[HISS] monoclinic Cs4IrS4 (C2/m, no. 12) (remark: not the ground state): bulk modulus = 17 GPa
[MACE-MPA-0 (machine-learned potential)] rhombohedral ScTiP2 (R-3m, no. 166): bulk modulus = 122 GPa
[HSEsol+SOC] rhombohedral CaCu4In2Sn (R-3m, no. 166): density of states within about 0.2 eV of the Fermi level = 0.333 states/eV per atom
[GGA-PBEsol] rhombohedral Zr2Ta3Cr (R-3m, no. 166), uniaxial [1-100] strain of +2.4%, laterally clamped: density of states within about 0.2 eV of the Fermi level = 1.548 states/eV per atom, energy relative to the unstrained cell = 7.381 meV/atom, uniaxial stress, positive in tension = 5.391 GPa
[LDA] monoclinic AlB2N3 (Cm, no. 8): computed smallest direct gap = 2.915 eV
[r²SCAN] tetragonal Sr2Pd4As3 (I-4m2, no. 119), +1% biaxial strain in (001), no Poisson relaxation: mean distance to the nearest neighbour = 2.672 Å, shortest distance from Sr to its first shell of neighbours = 3.272 Å, longest distance from Sr to its first shell of neighbours = 3.500 Å
[r2SCAN-L] tetragonal CaAgS2 (P4/mmm, no. 123): energy of formation = -1.17 eV per atom
[SevenNet-l3i5+D3(BJ) (machine-learned potential)] rhombohedral CB4Cl6O (R3m, no. 160): energy of formation = -0.75 eV per atom
[r2SCAN+D3(BJ)] cubic Sr2UCdO6 (Fm-3m, no. 225): volume = 15.4 Å³ per atom
[r2SCAN-L] Sc5FeAg4 (P4/mmm): computed band gap = 0.00 eV
[PBEsol+DMFT] trigonal NbSi2O6 (P-31m, no. 162), with the lattice vectors of NbGe2O6: largest lasting moment of a d shell in the paramagnet = 0.950 μB, largest instantaneous moment of a d shell = 1.470 μB
[mBEEF] cubic Ba2IrPdO6 (Fm-3m, no. 225), with the lattice vectors of Ba2IrNiO6: computed band gap = 0.00 eV
[r²SCAN] rhombohedral CaHgAl4Ge2 (R-3m, no. 166): density of states within about 0.2 eV of the Fermi level = 0.147 states/eV per atom
[LDA] trigonal WSn4S8Se2 (P3m1, no. 156): density of states within about 0.4 eV of the Fermi level = 0.170 states/eV per atom
[HSE] trigonal Pb3SrTa2Se9 (P-3m1, no. 164): computed smallest direct gap = 0.821 eV
[r2SCAN+D3(BJ)] trigonal RbIrS2 (P-3m1, no. 164): energy of formation = -0.91 eV per atom
[GGA-PBEsol] orthorhombic Cu2GeS3 (Imm2, no. 44), +4.5% biaxial strain in (100), no Poisson relaxation: computed band gap = 0.00 eV [measured: unstrained Cu2GeS3 (Cc): band gap 1.65 eV (powder, 295 K, quantum-efficiency edge)]
[HSE] monoclinic ordered CaAl1.5Ga2.5 (Pm, no. 6): density of states within about 0.2 eV of the Fermi level = 0.150 states/eV per atom
[MACE-MPA-0 (machine-learned potential)] tetragonal BeAg2SnSe4 (I-4, no. 82): elastic constant C44 = 22.05 GPa, Poisson's ratio (Hill average) = 0.346, longitudinal speed of sound in a polycrystal = 3.568 km/s, transverse speed of sound in a polycrystal = 1.730 km/s, elastic Debye temperature = 197.8 K
[HSE06+D3(BJ)] Sn3PtS6Se2 (P3m1): computed band gap = 1.03 eV
[GGA-PBEsol] monoclinic Pb2Sb2Te3S2 (Cm, no. 8): volume = 31.2 Å³ per atom
[r²SCAN] tetragonal Ba2RuHgN (P4/mmm, no. 123): density of states within about 0.2 eV of the Fermi level = 0.508 states/eV per atom
[BEEF-vdW] tetragonal Ti4FeCo3 (I4/mmm, no. 139), I4/mmm atomic arrangement with 50% mixed pairs (remark: doubtful: it includes the strain energy of another functional's geometry): energy of formation = -0.37 eV per atom
[r²SCAN] orthorhombic ScGeNO2 (I212121, no. 24): energy of formation = -1.95 eV per atom